Calculated properties

According to MACE-MPA-0+D3(BJ) (machine-learned potential), CdI2-type stannic selenide (remark: without LO-TO splitting) has a highest zone-center phonon frequency of 212 cm-1. At the PET-OMat-S (machine-learned potential) level, layered perovskite Sr2MoO4 ([100] axis strained uniaxially by -2.4%) shows an energy relative to the unstrained cell of 1.749 meV/atom and a uniaxial stress, positive in tension of -2.482 GPa. At the rev-vdW-DF2 level, GeTi3O8 (Cmmm) shows a calculated band gap of 1.41 eV. At the DFT (PBEsol) level, CoNi3Si2 (P21/m) (+2.4% biaxial strain in the (001) plane) (remark: doubtful) shows an energy relative to the unstrained cell of 12.07 meV/atom. According to PBE0, CdMn3Se4 (P3m1) (+1.6% (0001) biaxial strain) has a calculated band gap of 2.29 eV. According to PW91, stannite copper zinc tin sulphide ((110)-plane biaxial strain: +2.25%, cell clamped out of plane) has a calculated band gap of 0.00 eV. According to REBO (force field), a 2D sheet of moly disulfide (uniaxial ΔL/L_0 = +1.6% along the in-plane direction orthogonal to a shortest lattice vector) (remark: without LO-TO splitting) has a highest zone-center phonon frequency of 501 cm-1. In experiments on AlP (F-43m), the bulk modulus is 95 GPa. At the PBE+D3(BJ) level, NiAs-type aluminum monophosphide shows a bulk modulus of 112 GPa. At the vdW-DF2 level, L12 Fe3Ga (NM calculation) shows a density of states within about 0.4 eV of the Fermi level of 2.273 states/eV per atom. According to SevenNet-0 (machine-learned potential), NbMoN2 (P-6m2) ((0001)-plane biaxial strain: +2%, cell clamped out of plane) has an energy relative to the unstrained cell of 16.62 meV/atom and a mean in-plane stress, positive in tension of 11.91 GPa. At the DFT-LDA level, MgSn2TeO6 (Fm-3m) shows a calculated band gap of 2.06 eV. In experiments on unstrained SrTiO3 (perovskite, Pm-3m), the smallest direct gap is 3.75 eV (ellipsometry). At the DFT (PBE) level, tausonite (strontium titanium trioxide) ([001] axis strained uniaxially by +2%) shows a calculated smallest direct gap of 2.174 eV. At the DFT (PBEsol) level, ZnAl2 (P-3m1) shows a density of 4.247 g/cm³, a mean distance to the nearest neighbour of 2.789 Å, a lattice constant a of 2.796 Å, a lattice constant c of 6.894 Å and a mean distance from the Zn site to its 12 nearest neighbours of 2.792 Å. According to revTPSS, ScInN2 (R-3m) (remark: doubtful) has a mean electron effective mass of 0.20 m_e. According to DFT (PBEsol), Hf2SnGeO8 (Cmmm) (-0.75% biaxial strain in the (010) plane) has a hole mass (harmonic mean over directions) of 1.716 m_e, an energy relative to the unstrained cell of 2.784 meV/atom and a mean in-plane stress, positive in tension of -4.779 GPa. In the lab, unstrained LaB6 (Pm-3m) shows a Debye temperature of 491 K (single crystal, overall value for both sublattices, single-crystal X-ray diffraction). According to SevenNet-l3i5 (machine-learned potential), lanthanum hexaboride (Pm-3m) (in the YB6 lattice) has a longitudinal speed of sound in a polycrystal of 8.144 km/s, a transverse speed of sound in a polycrystal of 4.312 km/s and an elastic Debye temperature of 669.3 K.